{"compound": "CuSn2ZnO4", "space_group": "P4mm", "system": "at 2 GPa", "method": "r²SCAN+rVV10", "N(E) within ~0.2 eV of E_F [states/eV per atom]": 0.203}
{"compound": "Mn3Sn", "space_group": "P63/mmc", "system": "spins alternating (0001) planes", "method": "PBE", "N(E) within ~0.2 eV of E_F [states/eV per atom]": 0.682, "maximum site-projected spin moment [μ_B]": 2.029, "E − E_FM (FM-initialized reference) [meV per Mn atom]": -36.99, "experiment": "Mn3Sn (P63/mmc): ordered moment = 3 μB (for Mn, by neutron diffraction)"}
{"compound": "CoNi3Ge2Si2", "space_group": "Pm", "method": "r2SCAN", "N(E) within ~0.2 eV of E_F [states/eV per atom]": 0.262}
{"compound": "GeWO5", "space_group": "Pm", "system": "at 12 GPa", "method": "AM05", "N(E) within ~0.2 eV of E_F [states/eV per atom]": 0.128}
{"compound": "Ga2AlNAs2", "space_group": "P3m1", "system": "+0.75% biaxial strain in the (0001) plane", "method": "PBEsol", "N(E) within ~0.2 eV of E_F [states/eV per atom]": 0.104}
{"compound": "α-Sn", "system": "-0.8% uniaxial strain along [001]", "method": "SCAN", "N(E) within ~0.2 eV of E_F [states/eV per atom]": 0.098}
{"compound": "GaSb", "space_group": "P4/mmm", "system": "at 1.5 GPa", "method": "PBEsol", "N(E) within ~0.2 eV of E_F [states/eV per atom]": 0.459}
{"compound": "LaAl4", "space_group": "I4/mmm", "method": "r2SCAN", "N(E) within ~0.2 eV of E_F [states/eV per atom]": 0.483}